1. zircon-type holmium chromate: r2SCAN+U (remark: 4f moments left out) net moment 0.17 μB/atom
2. half-Heusler LiMgAs: the RPA on formation and cohesion (on r2SCAN's orbitals) (remark: from grey As) formation energy by the RPA -0.89 eV per atom
3. ScMn2B (Cmcm): DFT (r2SCAN) largest atomic moment 2.78 μB, magnetisation 0.00 T, size of the spin polarisation at Fermi level 0.00 %, lead of parallel spins over the best other order -104 meV per magnetic atom
4. LiBaN (P42/mmc): hybrid DFT (HSE06) calculated least direct gap 0.52 eV, calculated band gap with spin-orbit coupling 0.30 eV
5. Rb4As2S5 (Cm): r2SCANh energy of formation -0.99 eV/atom
6. MgFe2Cr3O8 (R3m): r2SCAN+U largest atomic moment 3.99 μB, magnetisation 0.00 T, lead of parallel spins over the best other order -45 meV per magnetic atom
7. Fe2BiO (I41/amd): DFT (r2SCAN) spin polarisation of a current along its best direction 18 %, largest altermagnetic splitting 0.85 eV, mean altermagnetic splitting 0.227 eV, lead of the best altermagnetic order over the best other 44.1 meV per magnetic atom
8. cesium peroxide(001) surface (Immm): DFT (r2SCAN) surface energy 0.18 J/m2
9. gibbsite (alumina trihydrate): r2SCAN+rVV10 shear modulus 28 GPa, Young's modulus 74 GPa
10. Cu2CoO4 (Fd-3m): DFT (r2SCAN) largest atomic moment 2.06 μB, magnetisation 0.12 T
11. NiMnF6 (R-3): r2SCAN+U net moment 0.62 μB/atom; vs measured: saturation moment per atom 0.569 μB (LiSbF6 type, 4.2 K, magnetization vs 1/H)
12. ordered BeTe0.75Se0.25 (P-4m2): diffusion Monte Carlo on cohesion (with LDA's fixed nodes) cohesive energy by diffusion Monte Carlo 3.539 eV per atom
13. Ti6GaC3 (P21/m): DFT (r2SCAN) density 4.97 g/cm³, energy above competing phases 106 meV/atom, cohesive energy 6.10 eV/atom, states at Fermi level 0.49 per eV per atom
14. MnPt4 (I4/m): DFT (r2SCAN) shear modulus 73 GPa, Young's modulus 199 GPa
15. Ca2Zn7Al (P-4m2): DFT-PBEsol energy of formation -0.24 eV/atom
16. magnesium sulphate (Cmcm): hybrid DFT (HSE06) calculated least direct gap 7.87 eV
17. Sc(CH3PO3)F·H2O (P212121): DFT (r2SCAN) bulk modulus 23 GPa
18. Ti4MnSb2 (I4/mcm): DFT (r2SCAN) bulk modulus 84 GPa
19. InAsTe (Pnma): r2SCAN+rVV10 volume 30.2 Å³/atom
20. MgNiSnO4(110) surface (P4122): DFT (r2SCAN) ionization energy 5.00 eV
21. wurtzite gallium(III) nitride (P63mc): r2SCAN+rVV10 Debye mean of the sound speeds 4.77 km/s, highest sound speed in any direction 8.11 km/s, lowest sound speed in any direction 3.98 km/s, acoustic impedance of a polycrystal 46.6 MRayl, least lattice thermal conductivity at 300 K by Cahill's model 1.38 W/(m K); vs measured: mean speed of sound 4.939 km/s (single crystal, average of measured single-crystal elastic constants)
22. Cu2ZnSiTeS3 (P1): hybrid DFT (HSE06) calculated least direct gap 2.32 eV, calculated band gap with spin-orbit coupling 2.26 eV
23. TmAu3Al7 (R-3c): DFT (r2SCAN) shear modulus 68 GPa, Young's modulus 171 GPa
24. V6O11 (P-1): r2SCAN+U+rVV10 net moment 0.47 μB/atom
25. Li3AgCl4 (Pmn21): hybrid DFT (HSE06) calculated least direct gap 5.20 eV, calculated band gap with spin-orbit coupling 5.16 eV
26. Ta3Pd7Au2 (I4/mmm), (001) surface: DFT (r2SCAN) work function 3.94 eV
27. ZrAsTe (Immm): r2SCAN+rVV10 shear modulus 48 GPa, Young's modulus 117 GPa
28. TaMoB2(013) surface (Amm2): DFT (r2SCAN) surface energy 3.09 J/m2
29. V8O (P42/mnm): hybrid DFT (HSE06) volume 12.6 Å³/atom
30. lithium aluminum selenide (Pna21): DFT (r2SCAN) calculated least direct gap 3.81 eV; vs measured: band gap 3.6 eV (powder, optical band gap)
31. Ca2RuH4 (Cmcm): DFT (r2SCAN) net moment 0.00 μB/atom
32. HfFeAl (Cmcm): DFT (r2SCAN) energy of formation -0.39 eV/atom